Calculated properties

Calculations on the (11-20) surface of FrCrSe2 [R-3m] (7.7 Å film) with HSE06 yield a largest spin moment on one atom of 3.325 μB.

With HSE06, we obtain for the (110) face of monoclinic AgMnBr3 [C2/m] (11.5 Å film) (remark: doubtful: the result may have an error that comes from the set-up or the analysis) a largest spin moment on one atom of 4.670 μB.

Calculations on the (100) face of orthorhombic NbVN2 [Imm2] (5.7 Å film) with PBEsol (remark: doubtful) yield a largest spin moment on one atom of 1.086 μB.

Calculations on Cs2TlTiCl6 [R-3] with PBEsol yield a largest spin moment on one atom of 0.822 μB.

Calculations on the Tl_In defect in tetragonal In2CuMnS4 [I-42m] (1 in 8) with HSE06 yield a largest spin moment on one atom of 4.431 μB.

Calculations on KMoPO5Cl [P4/nmm] with HISS (remark: doubtful: the result may have an error that comes from the set-up or the analysis) yield a largest spin moment on one atom of 0.504 μB. As measured, KMoPO5Cl (C2/m) has an ordered moment of 0.54 μB (for Mo, 1.5 K, neutron powder diffraction).

Calculations on the (110) surface of MgMnBi2S4Br2 [C2/m] (11.1 Å film) with PBEsol (remark: not the ground state) yield a largest spin moment on one atom of 4.240 μB.

Calculations on HoOH [F-43m] with PBEsol yield a largest spin moment on one atom of 3.839 μB.

Calculations on the (010) surface of Cu2V2O7 [Fdd2] (15.2 Å film) with HISS (remark: not the ground state) yield a largest spin moment on one atom of 0.803 μB.

With HSE06, we obtain for rhombohedral RbHoS2 [R-3m] (remark: not the ground state) a largest spin moment on one atom of 3.997 μB.

Calculations on cubic CmO2 [Fm-3m] with LDA+U yield a largest spin moment on one atom of 6.060 μB.

Calculations on Rb2PuCl6 [P-3m1] with HSE06 yield a largest spin moment on one atom of 3.961 μB.

With r2SCAN+SOC, we obtain for the (111) face of cubic USn3 [Pm-3m] (7.9 Å film) (remark: not the ground state) a largest spin moment on one atom of 2.393 μB and a largest orbital moment on one atom, in size of 1.403 μB.

With HISS, we obtain for Chevrel-phase UMo6S8 a largest spin moment on one atom of 2.519 μB.

Calculations on the (11-20) surface of V2S3 [R-3c] (11.2 Å film) with HISS yield a largest spin moment on one atom of 1.904 μB.

With MGGAC, we obtain for the (111) face of cubic Cs2UBr6 [Fm-3m] (19.1 Å film) a largest spin moment on one atom of 2.057 μB.